Computed values

| Crystal | Symmetry | System | Functional | Remark | Mean atomic volume [A^3/atom] | observed |
|---|---|---|---|---|---|---|
| monoclinic HfZr2CN2 | C2/m | (001) biaxial strain, ε = +0.5% | PET-OMat-S (machine-learned potential) | - | 12.4 | - |
| LaCrO3 | R-3c | - | PBE | - | 11.8 | volume = 11.79 Å³/atom (diffraction) |
| hexagonal close-packed ruthenium | - | pressure: 16 GPa | EAM (force field) | - | 13.3 | Ru (P63/mmc) at ambient pressure: volume = 13.57 Å³/atom (diffraction) |
| monoclinic Ru3IrO8 | C2/m | (001) biaxial strain, ε = -1.5% | r2SCAN | - | 10.4 | - |
| hexagonal cadmium sulfide | - | - | PBEsol | - | 24.8 | volume = 25.12 Å³/atom (diffraction) |
| TiTa4NbC6 | P3m1 | - | PBEsol | - | 10.8 | - |
| L10 PdZn | P4/mmm | uniaxially strained by -2% along [100] | PW91 | - | 14.2 | unstrained PdZn (P4/mmm): volume = 14.06 Å³/atom (diffraction) |
| pyrite-type palladium diselenide | - | - | PBE | - | 20.5 | PdSe2 (Pbca): volume = 21.20 Å³/atom (diffraction) |
| NaSbO3 | Pm-3m | - | LDA | doubtful | 11.7 | NaSbO3 (R-3): volume = 12.92 Å³/atom (diffraction) |
| Ga5P3As2 | Cm | - | PBEsol | - | 21.1 | - |
| rhombohedral Al7P3As2Sb2 | R3m | (0001) biaxial strain, ε = -4.5% | WC | - | 22.3 | - |
| trigonal Ga2AlAs3 | P3m1 | (0001) biaxial strain, ε = -1.5% | GFN1-xTB (tight binding) | - | 22.7 | - |
| hexagonal Na5LiSe6 | P-62m | pressure: 6 GPa | LDA | - | 20.2 | - |
| monoclinic ordered Sb2Se1.5Te1.5 | C2/m | pressure: 3 GPa | MACE-MPA-0+D3(BJ) (machine-learned potential) | - | 27.3 | - |
| monoclinic ordered In0.5GaAl0.5O3 | Cm | - | PBE | - | 11.5 | - |
| monoclinic silicon disulfide | P21/c | - | PET-OMAD-S+D3(BJ) (machine-learned potential) | - | 20.9 | SiS2 (I-42d): volume = 21.34 Å³/atom (diffraction) |
| monoclinic KCrAs2S7 | C2 | (001) biaxial strain, ε = +2.4% | PBEsol | - | 25.6 | - |
| kesterite-type Cu2HgSnSe4 | - | - | PBE | - | 25.6 | Cu2HgSnSe4 (I-42m): volume = 24.25 Å³/atom (diffraction) |
| YGa2AlN4 | Pm | -0.8% uniaxial strain along [100] | PET-OMat-S (machine-learned potential) | - | 12.9 | - |
| trigonal ordered Mg0.5Zn0.5O | P3m1 | (0001) biaxial strain, ε = -1.5% | PBEsol | - | 11.7 | - |
| w-BN | P63mc | - | SevenNet-l3i5+D3(BJ) (machine-learned potential) | - | 5.9 | BN (F-43m): volume = 5.91 Å³/atom (diffraction) |
| trigonal TiSi2C3 | P3m1 | - | r2SCAN | - | 11.2 | - |
| monoclinic HfPtSe2Te2 | P2/m | - | r2SCAN+D3(BJ) | - | 26.7 | - |
| tetragonal Ca2MnVO6 | I4/mmm | - | PBE+U | - | 11.4 | - |